Calculated properties

tetragonal TaNi6Sb (space group #123) by WC → density of states within about 0.2 eV of the Fermi level 0.738 states/eV per atom
tetragonal TiCrIr6 (space group #123) by DFT-r2SCAN → density of states within about 0.2 eV of the Fermi level 0.708 states/eV per atom, spin polarisation near the Fermi level 31.88 %, largest spin moment on one atom 2.207 μB
tetragonal Na3WO4 (space group #121) by TM (remark: doubtful: a missing or small moment may come from starting with too little spin, or none) → density of states within about 0.2 eV of the Fermi level 0.452 states/eV per atom
hexagonal RhRu7 (space group #187), P = 10 GPa by WC → density of states within about 0.2 eV of the Fermi level 1.393 states/eV per atom
cubic Fe (space group #225) by PBEsol+SOC → density of states within about 0.2 eV of the Fermi level 1.640 states/eV per atom, largest orbital moment on one atom, in size 0.010 μB
Sc4CGa2 (space group I4/mmm) by DFT-r2SCAN → density of states within about 0.2 eV of the Fermi level 0.464 states/eV per atom, elastic constant C11 185.6 GPa, elastic constant C12 12.29 GPa, elastic constant C13 56.19 GPa, elastic constant C33 118.3 GPa, elastic constant C44 -7.05 GPa
monoclinic Ti5Ge2Si3 (space group #10) by LDA (VWN) → density of states within about 0.2 eV of the Fermi level 0.572 states/eV per atom
Ni, [111] axis strained uniaxially by +0.75% by OFR2 → density of states within about 0.2 eV of the Fermi level 1.482 states/eV per atom, mean Fermi velocity 3.030 10⁵ m/s, spin polarisation near the Fermi level -78.31 %, largest spin moment on one atom 0.679 μB, energy relative to the unstrained cell 0.671 meV/atom, uniaxial stress, positive in tension 2.654 GPa; vs measured: unstrained Ni (Fm-3m): ordered moment = 0.6 μB (for Ni, reduced to saturation at 0 K)
tetragonal ZrScCu (space group #129), at the lattice parameters of ZrTiCu by MS-PBEl → density of states within about 0.2 eV of the Fermi level 1.114 states/eV per atom
rhombohedral Sc4PtCu2Ga (space group #166) by DFT-PBEsol → density of states within about 0.2 eV of the Fermi level 0.739 states/eV per atom, shear modulus (Hill average) 44.75 GPa, Young's modulus (Hill average) 117.9 GPa, elastic constant C11 176.2 GPa, elastic constant C12 80.96 GPa, elastic constant C13 64.70 GPa
tetragonal Y2RuZnC (space group #123), +1% equibiaxial strain in (100) by DFT-HSE06 → density of states within about 0.2 eV of the Fermi level 0.223 states/eV per atom, energy relative to the unstrained cell 4.087 meV/atom, mean in-plane stress, positive in tension 3.380 GPa
monoclinic PtPdSi2 (space group #11), -2% equibiaxial strain in (100) by DFT-PBEsol → density of states within about 0.2 eV of the Fermi level 0.245 states/eV per atom, energy relative to the unstrained cell 11.01 meV/atom, mean in-plane stress, positive in tension -5.893 GPa